First-principles data

## HfNiGe5 (P4/mmm)
MACE-MPA-0 (machine-learned potential) results
heat of formation: -0.02 eV atom⁻¹

## ordered Cd0.2Zn0.8S (R3m), uniaxial strain ε = +1% along [0001]
GGA-PBEsol results
conduction-band effective mass: 0.16 mₑ

## NbMo2 (P-3m1)
r²SCAN results
remark: doubtful
average Fermi velocity: 7.646 10⁵ m/s

## HfP2S6 (Fdd2), +1% biaxial strain parallel to (001)
r²SCAN results
reciprocal of the direction-averaged inverse hole effective mass: 1.676 mₑ
strain-induced change in total energy: 0.224 meV atom⁻¹
⟨σ_∥⟩ (tension positive): 0.205 GPa

## Zn3SSe2 (P3m1)
GW (G₀W₀@LDA) results
theoretical band gap: 1.81 eV

## KBiZr2O6 (Pmm2), at 5 GPa
GGA-PBE results
cell volume per atom: 14.3 Å^3/atom

## ordered Sn0.5Si0.5O2 (P21/c), at 5 GPa
GGA-PBEsol results
cell volume per atom: 9.6 Å^3/atom

## CdSnO2 (P4/nmm)
LDA results
heat of formation: -1.22 eV atom⁻¹

## LuGdRu2C4 (Pmma)
PBE+U results
a-axis length: 7.534 Å
lattice parameter b: 4.760 Å
unit cell dimension c: 6.086 Å

## rock-salt ScSb (Fm-3m)
r²SCAN results
electronic density of states near the Fermi level (within about 0.2 eV): 0.143 states/eV per atom

## ordered In0.5Al0.5P0.5Sb0.5 (P-4m2), uniaxial strain ε = -3% along [100]
GGA-PBEsol results
remark: without LO-TO splitting
ω_max(Γ): 378 cm-1

## ordered W0.5Mo0.5Te2 (P-3m1), -0.8% biaxial strain parallel to (0001)
LDA results
conduction-band effective mass: 0.46 mₑ

## AuFeOSe (Cmme)
r²SCAN results
total magnetic moment per atom: 0.00 Bohr magnetons per atom

## Sn3S5Se (P3m1)
PET-OMAD-S+D3(BJ) (machine-learned potential) results
K_0: 44 GPa

## Pd3NiSi4 (R3)
GGA-PBEsol results
cell volume per atom: 13.3 Å^3/atom

## Na2SiO3 (Cmc21)
WC results
remark: doubtful
reciprocal of the direction-averaged inverse hole effective mass: 3.225 mₑ

## scandium niobate (P-4m2), at 6 GPa
HSE results
theoretical band gap: 3.32 eV
lab value: ScNbO4 (monoclinic wolframite-type, P2/c) at ambient pressure: band gap 4.8 eV (powder, UV-vis diffuse reflectance)

## KLuZr2O6 (Pmm2)
PBE0@PBE results
theoretical direct gap E_g,dir: 6.333 eV

## Mn2OSe (P-4m2), -1% biaxial strain parallel to (001)
GGA-PBEsol results
maximum site-projected spin moment: 3.218 μ_B
strain-induced change in total energy: 1.001 meV atom⁻¹
⟨σ_∥⟩ (tension positive): -1.116 GPa

## CoPt2Si6 (I4/mmm)
PET-OMat-S (machine-learned potential) results
K_0: 149 GPa

## CuNi (R-3m), on the lattice of PdNi
revTPSS results
total magnetic moment per atom: 0.10 Bohr magnetons per atom

## Ca2PbSn5 (Pmmm), shear strain of +3% between the [100] and [001] directions
GGA-PBEsol results
electronic density of states near the Fermi level (within about 0.2 eV): 0.369 states/eV per atom
tangential stress: 0.961 GPa

## MnTe (P63/mmc), at 2 GPa
vdW-DF results
average Fermi velocity: 3.175 10⁵ m/s
maximum site-projected spin moment: 3.871 μ_B
lab value: MnTe (hexagonal NiAs type, P63/mmc) at ambient pressure: ordered moment 4.8 μB (for Mn, neutron diffraction)

## KF (Fm-3m), at 8 GPa
GGA-PBE results
conduction-band effective mass: 0.53 mₑ